Computed values

hybrid DFT (HSE06) predicts that NbNi3 (space group Pmmn) has an average volume per atom of 11.9 A^3/atom. Experimentally, NbNi3 (Pmmn) has a volume of 12.32 Å³/atom (diffraction).
hybrid DFT (HSE06) gives CoPt2Ni (space group P-1) an average volume per atom of 13.7 A^3/atom.
r²SCAN-L gives LaRhPb3 (space group I4mm) an average volume per atom of 28.1 A^3/atom.
PET-OMat-S+D3(BJ) (machine-learned potential) gives BeInAlTeSe3 (space group P1) (at 3 gigapascals) an average volume per atom of 23.7 A^3/atom.
DFT (LDA) predicts that YLa (space group P-6m2) has an average volume per atom of 31.3 A^3/atom.
DFT (PBEsol) gives MoTiCN (space group R3m) (at 7.5 GPa) an average volume per atom of 9.6 A^3/atom.
DFT (PBEsol) predicts that SrV2O6 (space group C2/m) has an average volume per atom of 12.9 A^3/atom. Measurements on SrV2O6 (Pnma) find a volume of 12.49 Å³/atom (diffraction).
SCAN gives SnSi3 (space group P-4m2) an average volume per atom of 23.2 A^3/atom.
DFT (r2SCAN) gives CsSrAs (space group P4/nmm) an average volume per atom of 41.7 A^3/atom.
hybrid DFT (HSE06) predicts that Hf2GaN (space group P63/mmc) (ε_[1-100] = +1%, uniaxial) has an average volume per atom of 15.5 A^3/atom.
hybrid DFT (HSE06) gives KCN (space group Cc) (remark: doubtful: the cell isn't fully relaxed) an average volume per atom of 23.3 A^3/atom.
MS-B86bl gives V3Zn (space group Cmmm) an average volume per atom of 13.5 A^3/atom.
DFT (PBEsol) predicts that CsInBr3 (space group Fm-3m) has an average volume per atom of 36.8 A^3/atom.
hybrid DFT (HSE06) predicts that BaCu2BP (space group I4mm) has an average volume per atom of 17.8 A^3/atom.
SevenNet-l3i5 (machine-learned potential) predicts that CrGaV2O8 (space group C2/m) has an average volume per atom of 12.2 A^3/atom.
rSCAN predicts that AgInSb (space group P4/nmm) has an average volume per atom of 25.4 A^3/atom.
MS2 gives MoIr (space group P4/mmm) an average volume per atom of 14.5 A^3/atom. In experiments on MoIr (Pmma), the volume is 14.64 Å³/atom (diffraction).
DFT (LDA) predicts that SnPbSi2Se6 (space group P312) has an average volume per atom of 25.5 A^3/atom.
r²SCAN+D3(BJ) gives tetragonal KN3 (ε_[100] = -1%, uniaxial) an average volume per atom of 15.8 A^3/atom. Measurements on unstrained KN3 (I4/mcm) find a volume of 16.62 Å³/atom (diffraction).
PET-OMAD-S+D3(BJ) (machine-learned potential) gives stannite Cu2HgSnSe4 (space group I-42m) an average volume per atom of 23.3 A^3/atom. When it is measured, the volume is 24.25 Å³/atom (diffraction).
Stillinger-Weber (force field) gives CdZn4S3Te2 (space group R3m) (at 4 gigapascals) an average volume per atom of 23.3 A^3/atom.
mBEEF gives Al6P3AsSb2 (space group P3m1) an average volume per atom of 23.6 A^3/atom.
PET-MAD-S 1.6 (machine-learned potential) predicts that ilmenite-type ZnSnO3 (space group R-3) (+2.4% uniaxial strain along [0001]) has an average volume per atom of 11.6 A^3/atom.
SevenNet-l3i5 (machine-learned potential) predicts that Ca3SiO (space group Pm-3m) has an average volume per atom of 21.1 A^3/atom. As measured, Ca3SiO (Pnma) has a volume of 20.98 Å³/atom (diffraction).
DFT (LDA) gives CoCuAl2 (space group Imm2) an average volume per atom of 11.8 A^3/atom.
r²SCAN50 gives Ca3NP (space group P63/mmc) an average volume per atom of 21.2 A^3/atom. When Ca3NP (Pm-3m) is measured, the volume is 21.16 Å³/atom (diffraction).
DFT (LDA) predicts that InGa (space group Fd-3m) has an average volume per atom of 21.2 A^3/atom.
hybrid DFT (HSE06) predicts that Ti3Au (space group P4/mmm) has an average volume per atom of 17.0 A^3/atom. Measurements on Ti3Au (Pm-3m) find a volume of 17.83 Å³/atom (diffraction).
DFT (r2SCAN) gives Mn2NiPt9 (space group P-3m1) (biaxially strained by +2.4% in the (0001) plane) an average volume per atom of 15.2 A^3/atom.
DFT (LDA) gives LiAuSn (space group P63/mmc) an average volume per atom of 18.4 A^3/atom. As measured, LiAuSn (P63/mmc) has a volume of 19.01 Å³/atom (diffraction).
optB88-vdW predicts that Ni2PdS4 (space group Cmmm) (at 6 gigapascals) has an average volume per atom of 15.0 A^3/atom.
PET-OMAD-S+D3(BJ) (machine-learned potential) predicts that K4HCl2Br (space group P2/m) has an average volume per atom of 28.6 A^3/atom.